Simulation summary

## LiZnN (P-43m)
revPBE+D3(BJ) results
average volume per atom: 10 Å³/atom
experimental value: LiZnN (F-43m): volume = 9.67 Å³/atom (diffraction)

## BiF9Sc2 (Cmmm)
PBEsol results
crystallographic density Dx: 3.509 g/cm3
mean nearest-neighbour distance: 2.040 Å
a: 5.901 Å
b: 17.80 Å
lattice parameter c: 4.235 Å
average of the 6 shortest interatomic distances from the Bi site: 2.218 Å

## cubic CaHfO3, at 9 GPa
PET-OMat-S+D3(BJ) (machine-learned potential) results
average volume per atom: 13 Å³/atom

## PtSe6SnZr (R3)
LDA results
remark: doubtful: the gap is so narrow that the bands may be inverted
hole effective mass (harmonic mean over directions): 0.375 m_e

## FeNi2 (Cmmm), +1.5% biaxial strain parallel to (100)
revTPSS results
magnetic moment: 1.4 μB/atom
experimental value: unstrained FeNi2 (alloy, Fm-3m): saturation moment per atom = 1.444 μB (2 K, SQUID)

## LiCuIBr (P3m1)
PBEsol results
average volume per atom: 26 Å³/atom

## Al2InP3 (Pmm2), under biaxial strain of -3.6% in the (010) plane, other dimensions fixed
HSE06@PBE results
computed band gap Eg: 1.9 eV

## FeNaO6Sn2 (C2/c), -0.8% biaxial strain parallel to (001)
r2SCAN results
remark: not the ground state
average volume per atom: 14 Å³/atom